Calculated properties

## filled skutterudite LaRu4P12, Ir_Ru defect, site fraction 1/8
DFT-r2SCAN results
substitutional energy: -1.04 eV

## 1T-TiSe2 [P-3m1], neutral Cu interstitial, 27-atom cell
r²SCAN+D3(BJ) results
remark: doubtful
average DOS within approximately ±0.4 eV of the Fermi level: 0.295 states/eV per atom

## PtFeCo5Ni [Immm]
DFT-PBEsol results
D_calc: 11.21 g/cm3
⟨d_NN⟩: 2.497 Å
a: 4.994 Å
unit-cell parameter b: 5.018 Å
c-axis lattice parameter: 7.144 Å
Ni–neighbour distance averaged over the 12 closest atoms: 2.510 Å

## manganous sulfide [Cmc2_1]
DFT-PBE results
calculated largest energy gap near the Fermi level: 1.469 eV
calculated HOMO-LUMO gap: 1.469 eV

## ordered Ga0.5Al0.5Bi [P1], P_Bi defect (site 6 of 6), site fraction 1/12
MACE-MPA-0 (machine-learned potential) results
substitutional energy: -0.71 eV

## Ba2IrO4(001) [I4/mmm], slab thickness = 13.1 Å
optB88-vdW results
calculated E_gap: 0.00 eV
measured: Ba2IrO4 (I4/mmm): band gap = 0.11 eV (film, 295 K, optical absorption edge)

## 4H-carborundum [P6_3mc], N_C defect (site 2 of 2), x_N = 25%
PBE+D3(BJ) results
calculated largest energy gap near the Fermi level: 1.363 eV
calculated HOMO-LUMO gap: 0.000 eV
measured: undoped SiC (4H, P63mc): band gap = 3.26 eV (indirect)

## TiWC [P3m1], Vac_Ti^0 defect, 27-atom supercell, referenced to the pure elements
DFT-PBE results
formation energy E_f: 5.02 eV

## dirhodium trisulfide(0001) [R-3c], slab thickness = 7.9 Å
DFT-PBE results
VBM depth below vacuum: 5.11 eV

## Co5Cu [Cm]
EAM (force field) results
shear modulus (VRH average): 65.33 GPa
VRH-averaged elastic modulus E: 174.6 GPa
ν (Hill average): 0.336
v_L (polycrystal): 5.472 km s⁻¹
transverse sound velocity v_t of the polycrystalline aggregate: 2.721 km s⁻¹
Debye temperature (elastic): 405.9 K

## Th2N2Se [I4/mmm], P_Se defect, site fraction 1/5
DFT-HSE06 results
calculated largest energy gap near the Fermi level: 1.682 eV
calculated HOMO-LUMO gap: 0.000 eV
net μ_spin per cell: 1 μ_B
largest atomic spin magnetic moment: 0.279 μ_B

## InGaS3 [R32], S_i^0 defect, 30-atom simulation cell
DFT-PBE results
remark: doubtful
calculated HOMO-LUMO gap: 0.025 eV

## NbCd3(111) [Pm-3m], slab thickness = 9.8 Å
DFT-PBEsol results
⟨d_NN⟩: 2.857 Å
separation of the film's two opposite outermost atomic planes: 7.688 Å
minimum nearest-neighbour distance: 2.814 Å

## Ga8Se7S [Cm], Ge substituting for Ga (site 2 of 8), 1 in 16
PET-OMat-S+D3(BJ) (machine-learned potential) results
substitutional energy: 1.25 eV

## Zr4CN3 [Pm-3m]
PW91 results
average DOS within approximately ±0.4 eV of the Fermi level: 0.283 states/eV per atom

## ordered Sn0.5Si0.375Ge0.125O2 [Imm2], Vac_O^0 defect (site 6 of 8), 24-atom simulation cell
HSE06+D3(BJ) results
calculated largest energy gap near the Fermi level: 2.433 eV
calculated HOMO-LUMO gap: 2.433 eV